Calculated properties

formula; symmetry; case; measured; functional; remark; magnetic moment [μB per atom]
ZnPt2Mn; R-3m, no. 166; -; -; SOGGA11; -; 0.00
manganese ditelluride; R-3m, no. 166; -1.6% biaxial strain in the (0001) plane; -; rev-vdW-DF2; -; 0.89
Np3Tl; Pm-3m; -; -; LDA; -; 1.79
MnCa2I6; P-31m, no. 162; -; -; r2SCAN+rVV10; -; 0.56
Ir2CoPdSi2; P3m1; -3% biaxial strain in the (0001) plane, other dimensions held; -; optB88-vdW; -; 0.10
Au3Cu5Co2Fe2; Cm, no. 8; -1.5% biaxial strain in the (001) plane; -; optB88-vdW; -; 0.73
Al2Rh4FeHg; P4/mmm, no. 123; -; -; GGA-PBEsol; -; 0.55
NiCo8Rh2; C2/m, no. 12; -; -; SOGGA11; -; 1.37
CoFe2Zn; P4mm; -; -; r²SCAN; -; 1.77
VNbFe4; F-43m; -; -; r²SCAN; doubtful: two programs disagree under PBEsol; 1.63
NiLaO6Br; P312, no. 149; -; -; HSE; "not the ground state; doubtful: two programs disagree under PBEsol"; 0.22
VNb3As4Te4; C2, no. 5; -; -; r²SCAN; -; 0.17
FePu2; P-62m, no. 189; -; -; GGA-PBEsol; doubtful; 3.10
TaTiO4; P2/c, no. 13; -; -; PBEsol+SOC; -; 0.17
monoclinic Cr5Te8; -; -; CrTe1.6 (alloy, C2/m): saturation moment per atom 0.9231 μB (saturation magnetization); AM05; -; 1.10
Mo4MnGaSe8; F-43m; -1% biaxial strain in the (111) plane; -; HSE; -; 0.29
V2CrRh9; P4/mmm; on the lattice of V2CrCo9; -; r²SCAN; -; 0.11
ReKF6; Fm-3m, no. 225; +3% uniaxial strain along [110]; -; HLE17; -; 0.25
Fe5Co2Pt; R3m; -; -; GGA-PBEsol; -; 2.14
Bi3CoMn; Cmmm, no. 65; -; -; optPBE-vdW; -; 0.78
MnLaGe; Pmmn, no. 59; spins up-up-down-down; -; r2SCAN+SOC; -; 0.00
Mn3Sn; P63/mmc; at 2 GPa; -; rVV10; -; 1.25
Ba4TiRuO8; Cmmm; -; -; r2SCAN-L; -; 0.14
Ir3Fe; Pm-3m, no. 221; +0.75% biaxial strain in the (111) plane; -; r²SCAN; -; 0.00